Cr2AlBi (P2_1), under biaxial strain of +2% in the (001) plane by DFT (LDA) → volume 15.7 Å³/atom
corundum-type indium sesquioxide (R-3c), under biaxial strain of +2.4% in the (0001) plane by DFT (PBEsol) → volume 13.3 Å³/atom; vs lab value: unstrained In2O3 (R-3c): volume = 12.61 Å³/atom (diffraction)
ordered ZnS0.5Te0.5 (R3m), uniaxial [0001] strain of +1.5% by DFT (PBEsol) → calculated band gap 0.23 eV; vs lab value: unstrained ZnS0.5Te0.5 (alloy): band gap = 2.36 eV
In4SnSiO10 (Amm2) by DFT (r2SCAN) → mean electron effective mass 0.25 m_e
Cu6SnGe (Pmm2), +0.8% uniaxial strain along [010] by DFT (PBE) → volume 13.9 Å³/atom
ordered MoS0.75Se1.25 (P3m1), under biaxial strain of +1.6% in the (0001) plane by PBE+D3(BJ) → energy relative to the unstrained cell 6.978 meV/atom, mean in-plane stress, positive in tension 3.720 GPa
SnPtS4 (C2/m) by PET-OMat-S+D3(BJ) (machine-learned potential) → formation energy -0.51 eV/atom
HfNbC2 (R-3m), cell parameters taken from TaNbC2 by DFT (PBE) → mean distance to the nearest neighbour 2.227 Å, mean distance from the Hf site to its 6 nearest neighbours 2.265 Å
B2 NbRu (Pm-3m) by rSCAN → density of states within about 0.2 eV of the Fermi level 1.535 states/eV per atom, mean Fermi velocity 3.191 10⁵ m/s
Ge2Bi2Te5 (Cm), +3% biaxial strain in the (010) plane by DFT (PBE) → energy relative to the unstrained cell 8.141 meV/atom, mean in-plane stress, positive in tension 1.246 GPa
Cd2ZnS3 (P3m1) by GW (G₀W₀@PBE) → calculated band gap 1.89 eV
TiWAl (P-6m2), under an applied pressure of 5 GPa by DFT (PBEsol) → density of states at the Fermi level 0.442 states/eV per atom, mean Fermi velocity 5.152 10⁵ m/s
S (P3121), +0.75% biaxial strain in the (0001) plane by PBE+D3(BJ) → strain normal to the (0001) plane -0.133 %
TiHf2SiO8 (Pm) by DFT (PBEsol) → calculated band gap 1.94 eV
ordered MoS1.5Te0.5 (Imm2), uniaxial [100] strain of +1.6% by PBE+D3(BJ) → lattice constant a 3.281 Å, lattice constant b 25.59 Å, lattice constant c 5.533 Å, density 5.945 g/cm³, mean distance to the nearest neighbour 2.446 Å, shortest distance from S to its first shell of neighbours 2.381 Å
hexagonal GeSb4Te7 (P-3m1) by r²SCAN+rVV10 → lowest optical phonon at the zone centre (negative if imaginary) 11.22 cm⁻¹
Ca3Pd2Ni2Bi8 (Pbam) by DFT (PBE) → largest spin moment on one atom 0.000 μB
Ir2Co3Ni (C2/m), uniaxial [001] strain of -1.2% by DFT (PBEsol) → volume 11.7 Å³/atom
VBi2FeO6 (C2/c) by DFT (r2SCAN) → net magnetic moment 0.51 μB/atom
NaYbS2 (R-3m) by DFT (PBEsol) (remark: without LO-TO splitting) → highest zone-center phonon frequency 283 cm-1
ordered Ti0.5Hf0.5SSe, two-dimensional (2D) nanosheet by DFT (PBE) (remark: doubtful: it includes the strain energy of another functional's geometry) → formation energy -1.21 eV/atom
CuIn3 (P6_3/mmc) by optB88-vdW (remark: doubtful: it includes the strain energy of another functional's geometry) → formation energy 0.18 eV/atom
In2AlAs3 (P3m1) by DFT (r2SCAN) → elastic Debye temperature 285.9 K
Rh3Ag3Sb2 (P4mm) by DFT (PBE) (remark: doubtful: it includes the strain energy of another functional's geometry) → formation energy -0.03 eV/atom